Calculated properties

According to HSE06+D3, monoclinic Ge1 I4 Mg1 in #12 has a computed smallest valence-to-conduction band separation at the same k-point of 2.87 eV, a mass density of 5.05 g/cc and an energy relative to the most stable decomposition products of 4 meV atom⁻¹.
According to HSE06 hybrid DFT, wurtzite InP in P63mc has a computed smallest valence-to-conduction band separation at the same k-point of 1.42 eV. Experimentally, InP (P63mc) has a band gap of 1.42 eV (nanostructure, 300 K, photoluminescence).
At the HSE06 hybrid DFT level, KNa3Th2P4 in P-3m1 shows a computed smallest valence-to-conduction band separation at the same k-point of 1.86 eV.
According to HSE06+D3, rhombohedral ordered Sc<sub>0.5</sub>Ga<sub>0.5</sub>N in #160 has a computed smallest valence-to-conduction band separation at the same k-point of 3.56 eV and a mass density of 4.71 g/cc.
According to HSE06 hybrid DFT, stibioclaudetite (SbAsO<sub>3</sub>) has a computed smallest valence-to-conduction band separation at the same k-point of 4.50 eV.
According to HSE06 hybrid DFT, orthorhombic As1 S4 Tl3 in #62 has a computed smallest valence-to-conduction band separation at the same k-point of 2.22 eV. In the lab, it shows a band gap of 1.8 eV.
According to HSE06 hybrid DFT, tetragonal Bi2 Ca2 O1 Ra2 in #139 has a computed smallest valence-to-conduction band separation at the same k-point of 0.93 eV.
According to HSE06 hybrid DFT, c-Zr<sub>3</sub>N<sub>4</sub> has a computed smallest valence-to-conduction band separation at the same k-point of 1.56 eV. In the lab, it shows a band gap of 1.6 eV (cubic Th3P4 type, direct; spectroscopy combined with theory, soft X-ray spectroscopy).